Q: What does PBE give for Al5InN6 (P31m)?
A: The theoretical lowest direct bandgap is 2.925 eV.

Q: What does LDA give for GaBO2S (Ima2)?
A: The theoretical lowest direct bandgap is 2.097 eV.

Task: estimate the HSE06@PBE result for zinc-blende CdSe(110) (F-43m) (slab thickness = 13.2 Å).
Answer: theoretical lowest direct bandgap 1.809 eV
In experiments on bulk CdSe (zincblende, F-43m), the band gap is 1.7 eV (300 K).

Task: estimate the rVV10 result for a 2D sheet of ordered InSe0.5S0.5 (R3m) (number of layers: 3).
Answer: theoretical lowest direct bandgap 0.855 eV

Q: What does PBE0@PBE give for ordered InAs0.5P0.5(11-20) (P3m1) (slab thickness = 4.2 Å)?
A: The theoretical lowest direct bandgap is 3.251 eV.

Task: estimate the r²SCAN result for B2AsSb(11-20) (R3m) (slab thickness = 7.1 Å).
Answer: theoretical lowest direct bandgap 1.050 eV

Task: estimate the r²SCAN result for ordered Ga0.5Al0.5As(11-20) (R3m) (slab thickness = 8.0 Å).
Answer: theoretical lowest direct bandgap 1.814 eV

Task: estimate the optB86b-vdW result for a 2D sheet of WSTe (R3m) (number of layers: 2).
Answer: theoretical lowest direct bandgap 0.501 eV

Task: estimate the B3LYP result for the (010) surface of BaZnF4 (Cmc21) (21.8 Å film).
Answer: theoretical lowest direct bandgap 7.263 eV

Q: What does r²SCAN give for WSeTe (P-3m1)?
A: The theoretical lowest direct bandgap is 0.822 eV.

Task: estimate the HSE06@PBE result for wurtzite MgTe(10-10) (slab thickness = 7.9 Å).
Answer: theoretical lowest direct bandgap 3.308 eV
Measurements on bulk MgTe (β, wurtzite, P63mc) find a band gap of 3.49 eV (direct).

Q: What does HSE06 give for the (11-20) surface of Al2NP (R3m) (6.9 Å film)?
A: The theoretical lowest direct bandgap is 2.227 eV.

Task: estimate the HSE06@PBE result for the (10-10) surface of wurtzite AlSb (P63mc) (3.8 Å film).
Answer: theoretical lowest direct bandgap 2.716 eV
When bulk AlSb (F-43m) is measured, the smallest direct gap is 2.22 eV.

Task: estimate the HSE06@PBE result for BiYO3 (P3m1).
Answer: theoretical lowest direct bandgap 3.537 eV
As measured, BiYO3 (defective fluorite-type cubic, Fm-3m) has a smallest direct gap of 3.6 eV (film, spectroscopic ellipsometry and optical transmission).

Task: estimate the LDA+U result for a film, in (001) orientation, of MgO (thickness: approx. 8 Å).
Answer: theoretical lowest direct bandgap 3.684 eV

Task: estimate the LAK result for TiCoBi(110) (F-43m) (slab thickness = 6.3 Å).
Answer: theoretical lowest direct bandgap 0.200 eV